DFT results

Q: What does Stillinger-Weber (force field) give for ordered HgS0.625Se0.375 in P3m1?
A: The stiffness matrix element C44 is 19.80 GPa.

Q: What does PET-MAD-S 1.6 (machine-learned potential) give for MoCu5 in P6_322?
A: The stiffness matrix element C44 is 32.15 GPa, the Poisson's ratio (Hill) is 0.358, the longitudinal sound velocity vl (polycrystalline) is 5.003 km s⁻¹, the polycrystalline transverse sound velocity is 2.352 km s⁻¹ and the Debye temperature derived from elastic moduli is 341.3 K.

Q: What does DFT (PBE) give for In2GaN3 in P3m1 (remark: doubtful)?
A: The stiffness matrix element C44 is 51.13 GPa, the Poisson's ratio (Hill) is 0.307, the Vickers hardness (empirical model) is 8.815 GPa, the longitudinal sound velocity vl (polycrystalline) is 5.701 km s⁻¹, the polycrystalline transverse sound velocity is 3.010 km s⁻¹ and the Debye temperature derived from elastic moduli is 409.3 K.

Task: estimate the r2SCAN+rVV10 result for rosiaite-type NiSb2O6.
Answer: stiffness matrix element C44 65.95 GPa, maximum site-projected spin moment 1.731 μB, Poisson's ratio (Hill) 0.292, longitudinal sound velocity vl (polycrystalline) 6.314 km s⁻¹, polycrystalline transverse sound velocity 3.422 km s⁻¹ and Debye temperature derived from elastic moduli 507.3 K
Experiment gives NiSb2O6 (P42/mnm) an ordered moment of 1.6 μB (for Ni, 1.5 K, neutron powder diffraction).

Task: estimate the DFT (PBE) result for InTaO3 in R32.
Answer: stiffness matrix element C44 25.40 GPa, Poisson's ratio (Hill) 0.402, longitudinal sound velocity vl (polycrystalline) 4.325 km s⁻¹, polycrystalline transverse sound velocity 1.754 km s⁻¹ and Debye temperature derived from elastic moduli 238.4 K

Task: estimate the GFN1-xTB (tight binding) result for HfSi5N8 in I-4 (remark: doubtful: the cell is unstable against strain in DFT).
Answer: stiffness matrix element C44 80.95 GPa, Poisson's ratio (Hill) 0.343, longitudinal sound velocity vl (polycrystalline) 7.739 km s⁻¹, polycrystalline transverse sound velocity 3.781 km s⁻¹ and Debye temperature derived from elastic moduli 568.0 K

Q: What does MACE-MPA-0 (machine-learned potential) give for PtCo5Pd2 in P3m1?
A: The stiffness matrix element C44 is 42.46 GPa.

Task: estimate the vdW-DF2 result for Au in Fm-3m.
Answer: stiffness matrix element C44 25.53 GPa, Poisson's ratio (Hill) 0.425, longitudinal sound velocity vl (polycrystalline) 2.826 km s⁻¹, polycrystalline transverse sound velocity 1.018 km s⁻¹ and Debye temperature derived from elastic moduli 125.9 K
Measurements on it find a C44 of 42 GPa (fcc), a Poisson's ratio of 0.44 (annealed), a longitudinal speed of sound of 3.24 km/s (approximate), a transverse speed of sound of 1.2 km/s (polycrystal, 295 K) and a Debye temperature of 170 K (fcc, 298 K).

Task: estimate the MACE-MPA-0 (machine-learned potential) result for HfTa2O6 in P-3m1 (remark: doubtful: it relaxed to a cell whose proportions differ from the given one's by over 8%).
Answer: stiffness matrix element C44 133.5 GPa

Q: What does Tersoff (force field) give for 4H-Ge?
A: The stiffness matrix element C44 is 53.62 GPa, the Poisson's ratio (Hill) is 0.195, the Vickers hardness (empirical model) is 8.769 GPa, the longitudinal sound velocity vl (polycrystalline) is 5.362 km s⁻¹, the polycrystalline transverse sound velocity is 3.301 km s⁻¹ and the Debye temperature derived from elastic moduli is 383.4 K.
Measurements on Ge (Fd-3m) find a microindentation hardness of 7.8 GPa, a longitudinal speed of sound of 5400 m/s (low frequency) and a transverse speed of sound of 3.18 km/s (298 K, quasi-isotropic). Measurements on Ge (cubic, Fd-3m) find a Poisson's ratio of 0.278. Measurements on Ge (phase not stated) find a Debye temperature of 374 K (low-temperature value).

Q: What does MACE-MPA-0 (machine-learned potential) give for Zr3CN2 in I4/mmm?
A: The stiffness matrix element C44 is 145.6 GPa, the Poisson's ratio (Hill) is 0.230, the longitudinal sound velocity vl (polycrystalline) is 8.251 km s⁻¹, the polycrystalline transverse sound velocity is 4.886 km s⁻¹ and the Debye temperature derived from elastic moduli is 695.1 K.

Task: estimate the MACE-MPA-0 (machine-learned potential) result for CaMoO2S in P4/mmm.
Answer: stiffness matrix element C44 12.73 GPa and Poisson's ratio (Hill) 0.322

Q: What does SevenNet-l3i5 (machine-learned potential) give for NaBiTi2O6 in P4/mmm?
A: The stiffness matrix element C44 is 68.12 GPa, the Poisson's ratio (Hill) is 0.316, the longitudinal sound velocity vl (polycrystalline) is 6.900 km s⁻¹, the polycrystalline transverse sound velocity is 3.580 km s⁻¹ and the Debye temperature derived from elastic moduli is 523.1 K.

Q: What does SevenNet-0 (machine-learned potential) give for ordered Ca0.5Sr0.5HfO3 in P4/mmm?
A: The stiffness matrix element C44 is 67.72 GPa, the Poisson's ratio (Hill) is 0.272, the longitudinal sound velocity vl (polycrystalline) is 6.464 km s⁻¹, the polycrystalline transverse sound velocity is 3.620 km s⁻¹ and the Debye temperature derived from elastic moduli is 497.6 K.

Q: What does MACE-MPA-0 (machine-learned potential) give for CoAuIn3 in P3m1?
A: The stiffness matrix element C44 is 34.04 GPa.

Q: What does MACE-MPA-0 (machine-learned potential) give for SiMoN2 in R-3m?
A: The stiffness matrix element C44 is 71.00 GPa, the Poisson's ratio (Hill) is 0.328, the longitudinal sound velocity vl (polycrystalline) is 8.265 km s⁻¹, the polycrystalline transverse sound velocity is 4.186 km s⁻¹ and the Debye temperature derived from elastic moduli is 664.3 K.